DFT results

Calculations on tetragonal Cu5NiCo2 (I4/mmm) with EAM (force field) yield a transverse sound velocity vt of the polycrystalline aggregate of 2.648 km/s and a Debye temperature from elastic wave velocities of 389.6 K.

When Rh (Fm-3m) is measured, the transverse speed of sound is 3.64 km/s (polycrystal). When Rh (phase not stated) is measured, the Debye temperature is 480 K (low temperature limit). With r2SCAN, we obtain for hexagonal Rh (P6_3/mmc) a transverse sound velocity vt of the polycrystalline aggregate of 3.394 km/s and a Debye temperature from elastic wave velocities of 469.8 K.

Calculations on orthorhombic FrK3I4 (Cmmm) with HISS+SOC yield a transverse sound velocity vt of the polycrystalline aggregate of 1.229 km/s and a Debye temperature from elastic wave velocities of 111.2 K.

Calculations on Ga5Al2P4As3 (R3m) with PBEsol yield a transverse sound velocity vt of the polycrystalline aggregate of 3.339 km/s and a Debye temperature from elastic wave velocities of 398.5 K.

Calculations on Sr3CaSiGeO8 (C2) with rigid-ion Morse (force field) yield a transverse sound velocity vt of the polycrystalline aggregate of 2.599 km/s and a Debye temperature from elastic wave velocities of 348.0 K.

Calculations on tetragonal Sr4Sc4InGa3 (I4mm) with PET-MAD-S 1.6 (machine-learned potential) yield a transverse sound velocity vt of the polycrystalline aggregate of 2.459 km/s and a Debye temperature from elastic wave velocities of 264.3 K.

With PET-OMAD-S (machine-learned potential), we obtain for monoclinic Rb2LaBiTeS3 (Pm) a transverse sound velocity vt of the polycrystalline aggregate of 1.839 km/s and a Debye temperature from elastic wave velocities of 193.1 K.

Calculations on Ru3IrGa4 (Im-3m) with PET-OMAD-S (machine-learned potential) yield a transverse sound velocity vt of the polycrystalline aggregate of 2.742 km/s and a Debye temperature from elastic wave velocities of 384.5 K.

Calculations on monoclinic Pb2BiNbO6 (C2/m) with PBEsol yield a transverse sound velocity vt of the polycrystalline aggregate of 1.936 km/s and a Debye temperature from elastic wave velocities of 264.6 K.

With PBEsol, we obtain for monoclinic RbAgTl2BrCl3 (Pm) a transverse sound velocity vt of the polycrystalline aggregate of 0.975 km/s and a Debye temperature from elastic wave velocities of 103.2 K.

With PET-OMat-S (machine-learned potential), we obtain for CaZn3V2O8 (R-3m) a transverse sound velocity vt of the polycrystalline aggregate of 3.340 km/s and a Debye temperature from elastic wave velocities of 492.0 K.

Calculations on WPt (Pmma) with HSE06 yield a transverse sound velocity vt of the polycrystalline aggregate of 2.871 km/s and a Debye temperature from elastic wave velocities of 385.3 K.

Calculations on Al2AsSb (P-4m2) with PBEsol yield a transverse sound velocity vt of the polycrystalline aggregate of 2.879 km/s and a Debye temperature from elastic wave velocities of 322.0 K.

Calculations on triclinic ZnC4H4SeS3 (P1) with PBEsol yield a transverse sound velocity vt of the polycrystalline aggregate of 2.010 km/s and a Debye temperature from elastic wave velocities of 260.4 K.

Calculations on RuPt3 (Pm-3m) with PBEsol yield a transverse sound velocity vt of the polycrystalline aggregate of 2.513 km/s and a Debye temperature from elastic wave velocities of 343.0 K.

With PBEsol, we obtain for Ga3AlP2Sb2 (Pmm2) a transverse sound velocity vt of the polycrystalline aggregate of 2.864 km/s and a Debye temperature from elastic wave velocities of 327.6 K.